Computed values

crystal  space group  measured  method  result
hexagonal Ni4CoLa  P6/mmm  -  DFT-r2SCAN  density 8.48 g/cm³; cohesive energy per atom 4.70 eV/atom
orthorhombic CsVO3 (cesium metavanadate)  Pbcm  volume = 19.11 Å³/atom (diffraction)  DFT-PBE  volume 23 A^3/atom
hexagonal Mo3BaS3  P6_3/m  -  DFT-HSE06  computed band gap 0.0 eV
double perovskite ReFeCa2O6  -  -  DFT-r2SCAN  ΔEf -2.4 eV/atom
BaTiS3  P63mc  -  r²SCAN+rVV10  density 4.07 g/cm³; E_compound − E_competing phases 6 meV/atom; cohesive energy per atom 5.25 eV/atom
tetragonal SrTl2Cl4  P4/mmm  -  DFT-r2SCAN  ΔEf -1.9 eV/atom
orthorhombic PaCs2F7  Pmmn  -  DFT-HSE06  computed band gap 6.8 eV
orthorhombic TaRbB2O6  Pmn2_1  -  DFT-PBE  volume 15 A^3/atom
triclinic TaCa3NaN4  P-1  -  DFT-PBE  volume 16 A^3/atom
monoclinic SrLuO5P  C2/c  -  r²SCAN+rVV10  ΔEf -3.3 eV/atom
tetragonal PdHgRb2F6  I4/m  -  DFT-r2SCAN  ΔEf -2.1 eV/atom
orthorhombic Sn2Co6Mn3Te  Immm  -  DFT-r2SCAN  volume 13 A^3/atom
hexagonal V2BaF6  P6_3/mmc  -  r²SCAN+U  volume 16 A^3/atom
rhombohedral ReMgO3  R-3  -  DFT-r2SCAN  ΔEf -2.1 eV/atom
orthorhombic SnV2Sb3  Cmcm  -  DFT-r2SCAN  shear modulus G 41 GPa; Young's modulus 103 GPa
monoclinic MnCo3Li2O6  C2/m  -  r²SCAN+U  volume 9 A^3/atom
tetragonal AuTlBr3  I4/mmm  -  HSEsol  ΔEf -0.5 eV/atom
FeSc2CrN4  Fmmm  -  HSE06+D3  computed smallest direct gap 1.74 eV; density 5.31 g/cm³
tetragonal Au2Na2Rb  I4/mmm  -  DFT-r2SCAN  ΔEf -0.3 eV/atom
hexagonal FeVB  P-62m  -  DFT-PBE  shear modulus G 180.9 GPa; Young's modulus 444 GPa
monoclinic Sb2S3 (antimony trisulfide)  P2_1/m  Sb2S3 (Pnma): volume = 24.30 Å³/atom (diffraction)  r²SCAN+rVV10  volume 26 A^3/atom
rhombohedral ZrLiPS  R3m  -  DFT-r2SCAN  computed band gap 0.7 eV
Cs3PaO4  Pmmm  -  DFT-r2SCAN  computed band gap 1.6 eV
tetragonal Fe2KP2  I4/mmm  -  DFT-r2SCAN  ΔEf -0.5 eV/atom